Computed values

Al1 Na1 Si1 in P4/nmm, #129 by PET-OMat-S (machine-learned potential) => volume 21 Å³ per atom; vs experiment: volume 21.03 Å³/atom (diffraction)
Bi1 O6 Pb2 Ti1 in Fm-3m, #225, external pressure of 4 GPa by r2SCAN+rVV10 => volume 14 Å³ per atom
Ga5 In1 Te6 in Cm, #8 by PBE+D3(BJ) => volume 31 Å³ per atom
Cd1 Cu1 O3 Zn1 in Imm2, #44 by GGA-PBE => volume 13 Å³ per atom
Al1 B5 N6 in P3m1, #156, uniaxially strained by -1% along [1-100] by PET-OMat-S+D3(BJ) (machine-learned potential) => volume 7 Å³ per atom
ordered Hf<sub>0.5</sub>Ti<sub>0.5</sub>N in P3m1, #156, uniaxially strained by -0.5% along [1-100] by GGA-PBEsol => volume 10 Å³ per atom
Al2 Cu1 Zr1 in P4/nmm, #129 by GGA-PBE => volume 17 Å³ per atom
LaCuOTe in P4/nmm by MACE-MPA-0 (machine-learned potential) => volume 20 Å³ per atom